Computed values

tetragonal Sn5Se4 in I4/m, #87 by SevenNet-0 (machine-learned potential) => single-crystal elastic constant C11 -27.91 GPa, single-crystal elastic constant C12 58.82 GPa, single-crystal elastic constant C13 19.47 GPa, single-crystal elastic constant C33 36.70 GPa, single-crystal elastic constant C44 7.26 GPa
rutile germanium dioxide by PBEsol (remark: without LO-TO splitting) => highest phonon wavenumber at q = 0 (without LO–TO splitting) 817 cm^-1 [measured: highest zone-centre phonon = 873 cm⁻¹ (rutile-type, 300 K, micro-Raman spectroscopy)]
hexagonal Mn6ZnGe in P-6m2, #187 by PBEsol+SOC => net spin moment 2.4 μ_B/atom
triclinic Li2BeSiTe4 in P1, #1 by PBEsol+D3 => electron band mass 0.48 m_e
α-tantalum hemicarbide in P-3m1, #164, -4.5% (10-10) biaxial strain by WC => average DOS within approximately ±0.2 eV of the Fermi level 0.257 states/eV per atom
tetragonal SrAuPb2Ge in I4mm, #107 by PET-OMAD-S (machine-learned potential) => formation energy -0.4 eV/atom
C4O2Se4 in P21/c by LDA (remark: doubtful) => hole eff. mass (directional harmonic avg.) 3.625 m_e
monoclinic Rb2TlTb3S6 in C2/m, #12 by HSE06 => calculated energy band gap 2.8 eV
monoclinic Mo5Cr in C2/m, #12, ε_[010] = -1%, uniaxial by r2SCAN => length of lattice vector a 9.847 Å, b 3.080 Å, unit-cell edge length c 6.228 Å, ρ 9.849 g/cm3, mean NN distance 2.663 Å, shortest Cr–neighbor distance in the first coordination shell 2.655 Å
orthorhombic Ca2Mg2SiGe in Pmc21, #26 by vdW-DF3-opt1 => calculated energy band gap 0.0 eV
triclinic C6H16Al2Cl4N2 in P-1, #2, ε_[010] = -1%, uniaxial by LDA => calculated minimum vertical band gap 5.686 eV
rhombohedral In6GaAs7 in R3, #146, at the lattice parameters of In6GaP7 by PBEsol (remark: doubtful: the gap is so narrow that the bands may be inverted) => electron band mass 0.02 m_e
rhombohedral Ag6SbPS6 in R3, #146 by PBEsol => formation energy -0.1 eV/atom
hexagonal CePt2Al3 in P6/mmm, #191, at the lattice parameters of CeNi2Al3 by LDA+SOC => average DOS within approximately ±0.2 eV of the Fermi level 0.915 states/eV per atom
GeO in Pnma by GLLB-SC => calculated energy band gap 2.1 eV
monoclinic GaSiGe2C3N in Pm, #6 by LDA => electron band mass 0.37 m_e
rhombohedral CuMoF6 in R-3, #148 by CHGNet 0.3.0 (machine-learned potential) => mean atomic volume 14 Å^3/atom
tetragonal Ba2ScFeO6 in P4/mmm, #123, P4/mmm ordered phase, 67% dissimilar pairs by TASK => largest atomic spin magnetic moment 3.101 Bohr magnetons
Ba2UMnS6 in Fm-3m, +1.5% uniaxial strain along [110] by r2SCAN => net spin moment 0.5 μ_B/atom
tetragonal Mg4ScSe5 in I4/mmm, #139 by rSCAN (remark: doubtful: it includes the strain energy of another functional's geometry) => formation energy -1.5 eV/atom
trigonal Y3Sb2Te in P-3m1, #164 by HSE06 => lowest q = 0 optical phonon frequency ν_opt (minus sign if imaginary) 80.66 cm^-1
rhombohedral HgZnSSe in R3m, #160, -3% (0001) biaxial strain by LDA => calculated energy band gap 0.0 eV
tetragonal Lu3O4Br in P4/mmm, #123 by HSE06 => mean atomic volume 17 Å^3/atom
tetragonal RhCo6Pt in P4/mmm, #123, -3% (100) biaxial strain by r2SCAN => net spin moment 1.6 μ_B/atom